First-principles data

According to PET-OMat-S (machine-learned potential), KAuCl₂ (R3̄m) (remark: without LO-TO splitting) has a highest-frequency Γ mode without LO–TO splitting of 326 cm^-1.
According to HISS, NiAs-type SnCu (P6₃/mmc) ((0001) biaxial strain, ε = +1%) (remark: without LO-TO splitting) has a highest-frequency Γ mode without LO–TO splitting of 232 cm^-1.
According to PBEsol, CsNa₂RhCl₆ (R3̄) (using the CsAg₂RhCl₆ cell parameters) (remark: without LO-TO splitting) has a highest-frequency Γ mode without LO–TO splitting of 324 cm^-1.
According to PBEsol, La2AgIn3 (P3m1) (at 6 GPa) (remark: without LO-TO splitting) has a highest-frequency Γ mode without LO–TO splitting of 177 cm^-1.
At the PBEsol level, RuRh3Ga4 (P4/mmm) (remark: without LO-TO splitting) shows a highest-frequency Γ mode without LO–TO splitting of 247 cm^-1.
According to MACE-MPA-0 (machine-learned potential), Mo₂TiSi₃ (Amm2) (uniaxially strained by +0.75% along [010]) (remark: without LO-TO splitting) has a highest-frequency Γ mode without LO–TO splitting of 359 cm^-1.
According to rVV10, ScAs₃S₆ (R3m) (using the ScAs₃Se₆ cell parameters) (remark: without LO-TO splitting) has a highest-frequency Γ mode without LO–TO splitting of 310 cm^-1.
According to HISS, Mg2PdNi (P4/mmm) (remark: without LO-TO splitting) has a highest-frequency Γ mode without LO–TO splitting of 322 cm^-1.
According to PET-OMat-S (machine-learned potential), In₂Ga₂AlSb₅ (I4̄m2) (remark: without LO-TO splitting) has a highest-frequency Γ mode without LO–TO splitting of 304 cm^-1.
At the PBEsol level, NbPd2Cu (P4/mmm) (remark: without LO-TO splitting) shows a highest-frequency Γ mode without LO–TO splitting of 206 cm^-1.
At the PET-OMat-S (machine-learned potential) level, In₅N₄P (R3m) (uniaxially strained by -0.75% along [0001]) (remark: without LO-TO splitting) shows a highest-frequency Γ mode without LO–TO splitting of 538 cm^-1.
At the r²SCAN level, Ga₂SeTe₂ (Cc) ((010) biaxial strain, ε = -1%) (remark: without LO-TO splitting) shows a highest-frequency Γ mode without LO–TO splitting of 272 cm^-1.
At the PET-OMAD-S (machine-learned potential) level, Sn5Ge4Pb3 (P3m1) (remark: without LO-TO splitting) shows a highest-frequency Γ mode without LO–TO splitting of 226 cm^-1.
At the LDA level, L21 TiRu₂Sn (remark: without LO-TO splitting) shows a highest-frequency Γ mode without LO–TO splitting of 231 cm^-1.
At the HISS level, Zr2V3Mn (R-3m) (remark: without LO-TO splitting) shows a highest-frequency Γ mode without LO–TO splitting of 297 cm^-1.
According to SevenNet-0 (machine-learned potential), L10 FePt (P4/mmm) (using the RuPt cell parameters) (remark: without LO-TO splitting) has a highest-frequency Γ mode without LO–TO splitting of 92 cm^-1.
At the PBEsol level, Tl₂CdF₄ (I4/mmm) (using the Tl₂ZnF₄ cell parameters) (remark: without LO-TO splitting) shows a highest-frequency Γ mode without LO–TO splitting of 636 cm^-1.
At the HISS level, AuSn2 (R-3m) (remark: doubtful; without LO-TO splitting) shows a highest-frequency Γ mode without LO–TO splitting of 105 cm^-1.
At the HSE06+D3(BJ) level, O (C2/m) (remark: without LO-TO splitting) shows a highest-frequency Γ mode without LO–TO splitting of 1688 cm^-1.
According to LDA, CsKH₂I₄ (I422) (at a pressure of 1.5 GPa) (remark: without LO-TO splitting) has a highest-frequency Γ mode without LO–TO splitting of 1076 cm^-1.
According to PBEsol, CdSiN₂ (I4̄2d) ((001) biaxial strain, ε = -2.4%) (remark: without LO-TO splitting) has a highest-frequency Γ mode without LO–TO splitting of 913 cm^-1.
According to r²SCAN, BaPbF6 (R-3m) (on the lattice of BaMoF6) (remark: without LO-TO splitting) has a highest-frequency Γ mode without LO–TO splitting of 560 cm^-1.
According to r²SCAN, RuAu₃ (Cmmm) (using the RuRh₃ cell parameters) (remark: without LO-TO splitting) has a highest-frequency Γ mode without LO–TO splitting of 290 cm^-1.
According to PET-OMat-S (machine-learned potential), Ta₃Au (Pm3̄n) (using the Hf₃Au cell parameters) (remark: without LO-TO splitting) has a highest-frequency Γ mode without LO–TO splitting of 178 cm^-1.
At the LDA level, CuSiP₂ (P4̄m2) (remark: without LO-TO splitting) shows a highest-frequency Γ mode without LO–TO splitting of 526 cm^-1.
At the r²SCAN level, Sr₂SeS₂ (C2/m) (using the Ba₂SeS₂ cell parameters) (remark: without LO-TO splitting) shows a highest-frequency Γ mode without LO–TO splitting of 220 cm^-1.
At the PBEsol level, V2TaSn (Cmcm) (-2.25% biaxial strain in the (001) plane) (remark: without LO-TO splitting) shows a highest-frequency Γ mode without LO–TO splitting of 317 cm^-1.
According to PBEsol, BaGeF₄ (Amm2) (remark: without LO-TO splitting) has a highest-frequency Γ mode without LO–TO splitting of 385 cm^-1.
At the PET-OMAD-S (machine-learned potential) level, Sc₂O₂Se (P3̄m1) (remark: without LO-TO splitting) shows a highest-frequency Γ mode without LO–TO splitting of 486 cm^-1.
At the PBEsol level, AgBiF4 (I41/amd) (remark: without LO-TO splitting) shows a highest-frequency Γ mode without LO–TO splitting of 410 cm^-1.
At the rigid-ion Morse (force field) level, tetragonal SrTiO3 (I4/mcm) (remark: doubtful: the result may have an error that comes from the set-up or the analysis; without LO-TO splitting) shows a highest-frequency Γ mode without LO–TO splitting of 689 cm^-1. When SrTiO3 (cubic perovskite, Pm-3m) is measured, the highest zone-centre phonon is 546 cm⁻¹ (earlier experimental reports).
According to LDA, Ga3NAs2 (P3m1) (remark: without LO-TO splitting) has a highest-frequency Γ mode without LO–TO splitting of 578 cm^-1.